orthorhombic HfTcSb (space group No. 62) by r²SCAN -> ΔEf -0.4 eV per atom
orthorhombic PbReO4Cl (space group No. 31) by r2SCAN+rVV10 -> ΔEf -1.7 eV per atom
IrGa3 (space group Pnma) by GGA-PBE -> ΔEf -0.4 eV per atom; vs lab value: IrGa3 (P42/mnm): formation enthalpy = -165 kJ/mol (298 K, direct synthesis calorimetry)
triclinic RbMoO3(OH) (space group No. 1) by r²SCAN -> ΔEf -1.9 eV per atom
Li2ZnO2 (space group P42/nmc) by r²SCAN -> ΔEf -1.8 eV per atom
Sr5Ca4C9S3 (space group P21) by r²SCAN -> ΔEf -0.8 eV per atom
monoclinic Be7NbO9F (space group No. 5) by r²SCAN -> ΔEf -3.0 eV per atom
tetragonal BaGe2F (space group No. 129) by r2SCAN+rVV10 -> ΔEf -1.8 eV per atom
L12 LaPb3 by r²SCAN -> ΔEf -0.5 eV per atom; vs lab value: formation enthalpy = -206 kJ/mol (AuCu3 type, 298 K, calorimetry)
LiSrFe4P4 (space group P4/mmm) by r²SCAN -> ΔEf -0.6 eV per atom
orthorhombic potassium vanadium trioxide (space group No. 57) by r2SCAN+rVV10 -> ΔEf -2.6 eV per atom; vs lab value: formation enthalpy = -1170 kJ/mol (orthorhombic)
orthorhombic SbAsO3 (space group No. 61) by HSE06+D3 -> ΔEf -1.2 eV per atom